{"formula": "InGaAl₂B₂Sb₆", "sg": "Cm, No. 8", "xc": "r2SCAN", "calculated band gap [eV]": 0.00}
{"formula": "ordered Ba₀.₂₅Sr₀.₇₅O", "sg": "Pm-3m, No. 221", "case": "P = 4 GPa", "xc": "HSE06", "calculated band gap [eV]": 3.76}
{"formula": "La2AgMg", "sg": "Amm2", "xc": "HSE06", "calculated band gap [eV]": 0.00}
{"formula": "wurtzite GaN", "sg": "P63mc", "xc": "HSE06", "calculated band gap [eV]": 3.21, "experimental value": "band gap 3.4 eV (2H)"}
{"formula": "tungsten vanadium carbide W₂V₃C₅", "sg": "P-6m2, No. 187", "xc": "HSE06", "calculated band gap [eV]": 0.00}
{"formula": "zinc nickel oxide Zn₅NiO₆", "sg": "C2/m, No. 12", "xc": "HISS", "calculated band gap [eV]": 3.89}
{"formula": "silver sulfide AgS₂", "sg": "Cc, No. 9", "xc": "r2SCAN", "calculated band gap [eV]": 1.82}
{"formula": "SrGeAs₂O₈", "sg": "C2/m, No. 12", "xc": "HSE06", "calculated band gap [eV]": 4.96}
{"formula": "HfZrS₂Se₂", "sg": "C2/m, No. 12", "case": "keeping the HfVS₂Se₂ lattice", "xc": "HSE06", "remark": "doubtful", "calculated band gap [eV]": 0.23}
{"formula": "CdIn₂GeAs₄", "sg": "I-42m, No. 121", "xc": "HSE06", "calculated band gap [eV]": 0.47}
{"formula": "Sn₂In₂STe₄", "sg": "P-3m1, No. 164", "xc": "HSE06", "calculated band gap [eV]": 0.00}
{"formula": "intermetallic PdAuAgIn", "sg": "I-4m2, No. 119", "case": "(100) in-plane biaxial strain of -3.6%", "xc": "HSE06", "calculated band gap [eV]": 0.00}
{"formula": "HfTa", "sg": "Fd-3m", "xc": "optB88-vdW", "calculated band gap [eV]": 0.00}
{"formula": "Sr₂GeSe₄", "sg": "P2₁/m, No. 11", "case": "keeping the Sr₂GeS₄ lattice", "xc": "HSE06", "calculated band gap [eV]": 2.06, "experimental value": "unstrained Sr2GeSe4 (Ama2): band gap 2.0 eV (optical)"}
{"formula": "Sb₃AlAs₄", "sg": "P3m1, No. 156", "xc": "HSE06", "remark": "doubtful: the result may owe much to the strain of another method's geometry", "calculated band gap [eV]": 0.00}
{"formula": "rubidium yttrium hydride Rb₂YH₅", "sg": "I4mm, No. 107", "xc": "PBEsol", "calculated band gap [eV]": 2.90}
{"formula": "cesium tungsten bromide CsWBr₆", "sg": "R-3m, No. 166", "case": "(0001) in-plane biaxial strain of +4.5%", "xc": "r2SCAN", "calculated band gap [eV]": 0.00}
{"formula": "ScAs3Se4Te2", "sg": "Cm", "xc": "HSEsol+SOC", "calculated band gap [eV]": 0.76}
{"formula": "aluminum gallium selenide AlGaSe₃", "sg": "Cc, No. 9", "xc": "HSE06", "calculated band gap [eV]": 2.94}
{"formula": "Mo2CuRh", "sg": "P4/mmm", "case": "on the lattice of Mo2IrRh", "xc": "LDA", "calculated band gap [eV]": 0.00}
{"formula": "TlHHfF₆", "sg": "P1, No. 1", "xc": "r2SCAN", "calculated band gap [eV]": 6.12}
{"formula": "Ga₂Al₄Sb₃As₃", "sg": "Pmm2, No. 25", "xc": "TASK", "calculated band gap [eV]": 1.36}
{"formula": "BaLuO2Cl", "sg": "P4mm", "case": "on the lattice of BaLaO2Cl", "xc": "HSE06", "calculated band gap [eV]": 4.51}
{"formula": "SbGaO₂S", "sg": "P4mm, No. 99", "xc": "vdW-DF2", "calculated band gap [eV]": 1.07}
{"formula": "GeBiF5", "sg": "C2/c", "case": "on the lattice of SnBiF5", "xc": "LC-ωPBE", "calculated band gap [eV]": 9.03}
{"formula": "SiF₄", "sg": "I-43m, No. 217", "case": "P = 6 GPa", "xc": "HSE06+D3", "calculated band gap [eV]": 10.42}
{"formula": "černýite (Cu₂CdSnS₄)", "case": "P = 6 GPa", "xc": "SCAN", "calculated band gap [eV]": 0.47, "experimental value": "Cu2CdSnS4 (I-42m) at ambient pressure: band gap 1.38 eV"}
{"formula": "ordered Ti₀.₅Hf₀.₅C", "sg": "R-3m, No. 166", "xc": "PBEsol", "calculated band gap [eV]": 0.00}
{"formula": "BeZnGe₂P₂As₂", "sg": "P1, No. 1", "xc": "HSEsol+SOC", "calculated band gap [eV]": 1.45}
{"formula": "Hg5Cu", "sg": "P4/mmm", "xc": "HSE06", "calculated band gap [eV]": 0.00}
{"formula": "ZrSeHCl", "sg": "R3m, No. 160", "xc": "HSEsol", "calculated band gap [eV]": 2.58}
{"formula": "ordered GaP₀.₅Sb₀.₅", "sg": "I-42d, No. 122", "xc": "MN15", "calculated band gap [eV]": 2.78}